DFT results

| formula | symmetry | system | method | remark | theoretical band gap [eV] | expt. |
|---|---|---|---|---|---|---|
| HfZrS₄ | P-3m1 | 2 + 2 superlattice | HSE06+D3(BJ) | - | 1.67 | - |
| NiW3B4 | Cm | - | AM05 | - | 0.00 | - |
| HgCd3STe3 | Amm2 | - | HSEsol | - | 0.42 | - |
| B4 ZnO | - | - | DFT-HSE06 | - | 2.51 | band gap = 3.37 eV (300 K) |
| CaMgBiI | R-3m | - | HSE06+D3 | - | 1.93 | - |
| FeSi-type RuSi | - | +1.5% uniaxial strain along [001] | rVV10 | - | 0.15 | unstrained RuSi (P213): band gap = 0.31 eV (activated resistivity) |
| B₃N₂As | P3m1 | at 2 GPa | GFN1-xTB (tight binding) | - | 0.86 | - |
| wurtzite CdS | P63mc | +4.5% biaxial strain in the (0001) plane | DFT-HSE06 | - | 2.01 | unstrained CdS (wurtzite, P63mc): band gap = 2.5 eV (bulk) |
| Pb₂Zn₃Se₃Te₂ | R3m | - | optB88-vdW | - | 0.37 | - |
| RhCu₂Al₂ | P3m1 | - | DFT-HSE06 | - | 0.00 | - |
| Sc₂InAl₂N₅ | I4mm | - | DFT-HSE06 | - | 1.77 | - |
| SrHfV₂O₈ | P-3m1 | - | AM05+U | - | 3.38 | - |
| Na₂SnCl₅F | Cm | - | SG4 | - | 2.63 | - |
| InGa3PAs3 | R3m | +1% uniaxial strain along [1-100] | DFT-PBEsol | - | 0.00 | - |
| Re₂CoZn | P4mm | on the lattice of Mn2CoZn | DFT-r2SCAN | - | 0.00 | - |
| MgAl₂SnAs₄ | I-42m | - | DFT-HSE06 | - | 1.90 | - |
| ScZnAlO₄ | R3m | - | DFT-HSE06 | - | 5.07 | - |
| Cs₂NaRhF₆ | Fm-3m | +4.5% biaxial strain in the (001) plane | DFT-HSE06 | - | 4.35 | - |
| Na₂AlInH₈ | Amm2 | - | PBEsol+D3(BJ) | - | 4.21 | - |
| RbGaH4 | F-43m | - | PBE0 | - | 6.64 | - |
| BaTiMnP₂O | Pmmm | - | DFT-HSE06 | - | 0.00 | - |
| Sc₃AuIn₂Al₃ | P-62m | - | DFT-HSE06 | - | 0.00 | - |
| HfZr₂S₂Se₂Te₂ | Cm | +2.4% biaxial strain in the (001) plane | rSCAN | - | 0.00 | - |
| Fe₂PtPd | P4/mmm | +0.8% biaxial strain in the (001) plane | DFT (LDA) | - | 0.00 | - |
| AlB₂N₂P | I-4m2 | -3% uniaxial strain along [110] | HLE16 | - | 1.74 | - |
| CdZn3S2Te2 | R3m | - | DFT-r2SCAN | - | 0.27 | - |
| K₃ZnF₆ | P-1 | +1.5% biaxial strain in the (001) plane | HSE03 | doubtful: a missing or small moment may come from starting with too little spin, or none | 0.00 | - |
| CaZn3S4 | Amm2 | - | DFT-PBEsol | - | 1.89 | - |
| ScAs₃Se₂Te₄ | R3m | - | r2SCAN+SOC | - | 0.36 | - |
| YLa2Al2 | Cmmm | - | mBEEF | - | 0.00 | - |
| BeCu₂Br₄ | I-42m | - | DFT (LDA) | - | 1.91 | - |
| SrZrSO₆ | P312 | - | DFT (LDA) | - | 2.30 | - |